r2SCAN+D3(BJ) predicts that a 2D form of tetragonal Ge2CO2 in I-4m2 (2 layers) has an ionization potential of 7.76 eV. PBEsol+D3(BJ) gives a 2D form of monoclinic BiSbSeTe2 in C2/m (2 layers) an ionization potential of 4.82 eV. HSEsol gives a (110) slab of α-copper indium diselenide (6.1 Å film) an ionization potential of 5.87 eV. In experiments on CuInSe2 (I-42d), the ionisation energy is 5.65 eV (single crystal, (011) face, photoelectron spectroscopy). optB88-vdW gives a sheet of orthorhombic Sb2Se3 in Pnma (2 layers) an ionization potential of 5.27 eV. Experimentally, Sb2Se3 (orthorhombic, Pbnm setting, Pnma) has an ionisation energy of 5.13 eV ((100) face, XPS valence band edge and secondary electron cut-off). DFT (PBEsol) gives the (010) surface of Li2PdO2 in Immm (3.8 Å film) an ionization potential of 3.86 eV. DFT (PBE) gives a (10-10) slab of 2H-gallium arsenide (10.6 Å film) an ionization potential of 4.93 eV. In experiments on GaAs (F-43m), the ionisation energy is 5.56 eV. HSE06@PBE gives a 2D form of monoclinic BiSbS3 in P21/m (2 layers) an ionization potential of 6.14 eV. r2SCAN meta-GGA predicts that a (010) slab of orthorhombic SnSiO4 in Cmmm (9.8 Å film) has an ionization potential of 7.26 eV.